DFT results

| crystal | space group | system | functional | remark | result | experiment |
|---|---|---|---|---|---|---|
| Zn3Pd2 | P4/mmm | - | PET-OMat-S (machine-learned potential) | - | formation energy -0.5 eV per atom | - |
| ordered Al0.75In0.25P | Amm2 | uniaxial strain ∥ [100]: +2.25% | PBE | - | longest distance from P to its first shell of neighbours 2.541 Å; mean transverse strain -0.581 % | - |
| SrHgPBr | Pmm2 | +2% uniaxial strain along [010] | revPBE+D3(BJ) | - | energy relative to the unstrained cell 1.636 meV/atom; uniaxial stress, positive in tension 0.932 GPa | - |
| YF3 (yttrium(III) fluoride) | P-3m1 | at p = 12 GPa | RPBE | - | theoretical band gap 7.9 eV | - |
| Ge2As2Te5 | P-3m1 | -2% biaxial strain in the (0001) plane | HSE06@PBE | - | theoretical smallest direct gap 0.613 eV | - |
| BiPd | Cmc21 | +1% uniaxial strain along [100] | PBE | - | lattice constant a 9.012 Å; lattice constant b 7.286 Å; lattice constant c 10.72 Å; density 11.90 g/cm³; mean distance to the nearest neighbour 2.903 Å; shortest distance from Bi to its first shell of neighbours 2.882 Å | BiPd (Cmc21): a = 8.707, b = 7.203, c = 10.662 Å (diffraction, on the paper's own axes); unstrained BiPd (sobolevskite, P63/mmc): density = 11.88 g/cm³ (X-ray density) |
| TaW4Nb3 | Cmmm | - | PBE | - | volume 17 Å³ per atom | - |
| Ta2O5 (ditantalum pentoxide) | Pbam | - | LDA | - | volume 17 Å³ per atom | Ta2O5 (Pmmm): volume = 12.73 Å³/atom (diffraction) |
| GeSi3O8 | C2 | -0.8% biaxial strain in the (100) plane | MACE-MPA-0 (machine-learned potential) | - | energy relative to the unstrained cell 0.265 meV/atom; mean in-plane stress, positive in tension -0.341 GPa | - |
| In4SeS3 | P3m1 | - | PET-OMat-S+D3(BJ) (machine-learned potential) | - | bulk modulus 30 GPa | - |
| RbCuMnS2 | I-4m2 | -4.5% biaxial strain in the (001) plane, other dimensions held | PBE | - | magnetic moment 1.0 μB per atom | - |
| Cu3InO2 | R-3m | - | PBEsol | - | density of states within about 0.2 eV of the Fermi level 0.089 states/eV per atom | - |
| MgCo2O4 | Pmmn | -2.4% biaxial strain in the (100) plane | PBE | doubtful | hole mass (harmonic mean over directions) 3.162 m_e | - |
| WAs2 (tungsten diarsenide) | P6_222 | - | revTPSS | - | formation energy 0.3 eV per atom | - |
| SnGa2Co6Mn3 | P-3m1 | - | PBE | doubtful | magnetic moment 0.5 μB per atom | - |
| TaNiSi2 | Pmn21 | - | LDA (VWN) | - | density of states within about 0.2 eV of the Fermi level 0.562 states/eV per atom | - |